N$_{2}$TaV in P$\bar{6}$m2, No. 187 was studied in PET-OMAD-S (machine-learned potential), where its elastic constant C44 equals 197.4 GPa, its Poisson's ratio (Hill average) equals 0.219, its longitudinal speed of sound in a polycrystal equals 7.292 km/s, its transverse speed of sound in a polycrystal equals 4.375 km/s and its elastic Debye temperature equals 678.2 K. Within SevenNet-l3i5 (machine-learned potential), Ag$_{2}$AuInNi in R3m, No. 160 is found to have an elastic constant C44 of 23.14 GPa, a Poisson's ratio (Hill average) of 0.423, a longitudinal speed of sound in a polycrystal of 3.414 km/s, a transverse speed of sound in a polycrystal of 1.250 km/s and an elastic Debye temperature of 162.2 K. Within MACE-MPA-0 (machine-learned potential), Al$_{3}$O$_{6}$Sc in P$\bar{3}$m1, No. 164 is found to have an elastic constant C44 of 138.1 GPa, a Poisson's ratio (Hill average) of 0.279, a longitudinal speed of sound in a polycrystal of 9.461 km/s, a transverse speed of sound in a polycrystal of 5.237 km/s and an elastic Debye temperature of 807.0 K. Measurements on TiO2 (P42/mnm) find a C44 of 125 GPa (rutile, single crystal, 293 K) and a Poisson's ratio of 0.281 (rutile, single crystal, 298 K, Hill average from single-crystal constants, Brillouin scattering). Within PET-OMat-S (machine-learned potential), rutile TiO2 in P42/mnm is found to have an elastic constant C44 of 116.6 GPa and a Poisson's ratio (Hill average) of 0.275. Within Stillinger-Weber (force field), SSe$_{2}$Te$_{2}$Zn$_{5}$ in R3m, No. 160 is found to have an elastic constant C44 of 29.10 GPa. Within MACE-MPA-0 (machine-learned potential), C$_{2}$N$_{3}$Zr$_{5}$ in R$\bar{3}$m, No. 166 is found to have an elastic constant C44 of 180.7 GPa. BrK$_{2}$Na$_{2}$P in P4mm, No. 99 was studied in PET-MAD-S 1.6 (machine-learned potential), where its elastic constant C44 equals 7.19 GPa, its Poisson's ratio (Hill average) equals 0.277, its longitudinal speed of sound in a polycrystal equals 3.638 km/s, its transverse speed of sound in a polycrystal equals 2.020 km/s and its elastic Debye temperature equals 213.7 K. Within MACE-MPA-0 (machine-learned potential), Co$_{3}$Ge$_{2}$Mo$_{3}$Si in P$\bar{6}$, No. 174 is found to have an elastic constant C44 of 114.1 GPa. In experiments on Te (P3121), the C44 is 32.7 GPa (trigonal, single crystal, 298 K), the Poisson's ratio is 0.33 (hexagonal), the longitudinal speed of sound is 2610 m/s, the transverse speed of sound is 1.41 km/s (polycrystal, 98% dense, ultrasonic pulse-echo) and the Debye temperature is 153 K (low-temperature value). Within PBE+D4, trigonal Te in P3$_{1}$21, No. 152 is found to have an elastic constant C44 of 49.04 GPa, a Poisson's ratio (Hill average) of 0.237, a longitudinal speed of sound in a polycrystal of 3.309 km/s, a transverse speed of sound in a polycrystal of 1.943 km/s and an elastic Debye temperature of 200.7 K. Within PET-OMat-S (machine-learned potential), AlAs$_{2}$Y in P4/mmm, No. 123 (constrained to the ScAlAs$_{2}$ lattice) is found to have an elastic constant C44 of 15.30 GPa and a Poisson's ratio (Hill average) of 0.333. Cu$_{2}$GaInO$_{4}$ in P$\bar{3}$m1, No. 164 was studied in SevenNet-0 (machine-learned potential), where its elastic constant C44 equals 13.65 GPa. Ni$_{2}$RuSi$_{6}$ in P$\bar{3}$m1, No. 164 was studied in PET-OMat-S (machine-learned potential), where its elastic constant C44 equals 32.57 GPa. As measured, Cu (Fm-3m) has a C44 of 75.4 GPa (single crystal, 298 K, adiabatic). Cu in Fm$\bar{3}$m, No. 225 was studied in DFT (PBE), where its elastic constant C44 equals 78.19 GPa. AlAuPd$_{6}$ in P4/mmm, No. 123 was studied in EAM (force field), where its elastic constant C44 equals 59.82 GPa. FePd in P$\bar{6}$m2, No. 187 was studied in EAM (force field), where its elastic constant C44 equals 36.25 GPa, its Poisson's ratio (Hill average) equals 0.367, its longitudinal speed of sound in a polycrystal equals 4.685 km/s, its transverse speed of sound in a polycrystal equals 2.145 km/s and its elastic Debye temperature equals 303.7 K. Within PET-OMat-S (machine-learned potential), CGa$_{2}$Mn$_{6}$N in P4/mmm, No. 123 is found to have an elastic constant C44 of 62.22 GPa, a Poisson's ratio (Hill average) of 0.290, a longitudinal speed of sound in a polycrystal of 5.848 km/s, a transverse speed of sound in a polycrystal of 3.180 km/s and an elastic Debye temperature of 476.9 K. Si$_{9}$Sn in R3m, No. 160 was studied in PET-OMat-S (machine-learned potential), where its elastic constant C44 equals 45.87 GPa, its Poisson's ratio (Hill average) equals 0.225, its Vickers hardness (empirical estimate) equals 7.829 GPa, its longitudinal speed of sound in a polycrystal equals 7.173 km/s, its transverse speed of sound in a polycrystal equals 4.274 km/s and its elastic Debye temperature equals 504.8 K. NbScSn$_{4}$ in I422, No. 97 was studied in PET-OMat-S (machine-learned potential), where its elastic constant C44 equals 28.02 GPa. Within GFN1-xTB (tight binding), Bi3SbSe6 in R-3m is found to have an elastic constant C44 of 7.45 GPa. As measured, CdMg3 (P63/mmc) has a Debye temperature of 290 K. Within r²SCAN+rVV10, CdMg$_{3}$ in Pm$\bar{3}$m, No. 221 is found to have an elastic constant C44 of 26.93 GPa, a Poisson's ratio (Hill average) of 0.323, a longitudinal speed of sound in a polycrystal of 4.375 km/s, a transverse speed of sound in a polycrystal of 2.235 km/s and an elastic Debye temperature of 268.8 K. CuFPPb in P4/mmm, No. 123 was studied in PET-MAD-S 1.6 (machine-learned potential), where its elastic constant C44 equals 18.67 GPa, its Poisson's ratio (Hill average) equals 0.304, its longitudinal speed of sound in a polycrystal equals 3.833 km/s, its transverse speed of sound in a polycrystal equals 2.034 km/s and its elastic Debye temperature equals 253.2 K. N$_{2}$TaZr in P3m1, No. 156 was studied in MACE-MPA-0 (machine-learned potential) (remark: doubtful: it relaxed to a cell whose proportions differ from the given one's by over 8%), where its elastic constant C44 equals 40.95 GPa, its Poisson's ratio (Hill average) equals 0.414, its longitudinal speed of sound in a polycrystal equals 4.881 km/s, its transverse speed of sound in a polycrystal equals 1.868 km/s and its elastic Debye temperature equals 263.6 K. Ba2ZrSnO6 in P4/mmm was studied in rigid-ion Morse (force field), where its elastic constant C44 equals 89.49 GPa, its Poisson's ratio (Hill average) equals 0.252, its longitudinal speed of sound in a polycrystal equals 6.692 km/s, its transverse speed of sound in a polycrystal equals 3.851 km/s and its elastic Debye temperature equals 523.0 K. In the lab, Al (Fm-3m) shows a C44 of 28 GPa (fcc, single crystal, 298 K), a Poisson's ratio of 0.33 (cast), a longitudinal speed of sound of 6.26 km/s (293 K, isotropic solid), a transverse speed of sound of 3112 m/s (resonance acoustic spectroscopy) and a Debye temperature of 428 K (referred to 0 K). Within DFT (r2SCAN), Al in Fm-3m is found to have an elastic constant C44 of 48.19 GPa, a Poisson's ratio (Hill average) of 0.295, a longitudinal speed of sound in a polycrystal of 7.332 km/s, a transverse speed of sound in a polycrystal of 3.951 km/s and an elastic Debye temperature of 522.0 K. Cu$_{2}$MgSe$_{2}$ in P$\bar{4}$m2, No. 115 was studied in PET-MAD-S 1.6 (machine-learned potential), where its elastic constant C44 equals 32.63 GPa, its Poisson's ratio (Hill average) equals 0.322, its longitudinal speed of sound in a polycrystal equals 4.359 km/s, its transverse speed of sound in a polycrystal equals 2.235 km/s and its elastic Debye temperature equals 276.6 K. Hg$_{2}$STe in P3m1, No. 156 was studied in PET-MAD-S 1.6+D3(BJ) (machine-learned potential), where its elastic constant C44 equals 10.69 GPa, its Poisson's ratio (Hill average) equals 0.372, its longitudinal speed of sound in a polycrystal equals 2.885 km/s, its transverse speed of sound in a polycrystal equals 1.303 km/s and its elastic Debye temperature equals 140.5 K. GaInN$_{2}$ in P$\bar{4}$m2, No. 115 was studied in PET-OMat-S (machine-learned potential), where its elastic constant C44 equals 104.1 GPa. Ga2TaNbO8 in I-4m2 was studied in MACE-MPA-0 (machine-learned potential), where its elastic constant C44 equals 53.96 GPa, its Poisson's ratio (Hill average) equals 0.349, its longitudinal speed of sound in a polycrystal equals 6.920 km/s, its transverse speed of sound in a polycrystal equals 3.333 km/s and its elastic Debye temperature equals 495.7 K. Within MACE-MPA-0 (machine-learned potential), LuO$_{3}$Sc in R$\bar{3}$c, No. 167 is found to have an elastic constant C44 of 59.18 GPa, a Poisson's ratio (Hill average) of 0.315, a longitudinal speed of sound in a polycrystal of 5.678 km/s, a transverse speed of sound in a polycrystal of 2.953 km/s and an elastic Debye temperature of 413.1 K. Within MACE-MPA-0 (machine-learned potential), Ag$_{4}$Al$_{7}$Ga in R3m, No. 160 is found to have an elastic constant C44 of 13.94 GPa. Within DFT (PBEsol), LiMg$_{2}$Pt in Fm$\bar{3}$m, No. 225 is found to have an elastic constant C44 of 58.40 GPa, a Poisson's ratio (Hill average) of 0.289, a longitudinal speed of sound in a polycrystal of 4.419 km/s, a transverse speed of sound in a polycrystal of 2.406 km/s and an elastic Debye temperature of 316.3 K. Within PET-OMAD-S (machine-learned potential), CNTiW in R3m, No. 160 is found to have an elastic constant C44 of 203.7 GPa, a Poisson's ratio (Hill average) of 0.259, a longitudinal speed of sound in a polycrystal of 6.895 km/s, a transverse speed of sound in a polycrystal of 3.932 km/s and an elastic Debye temperature of 606.5 K.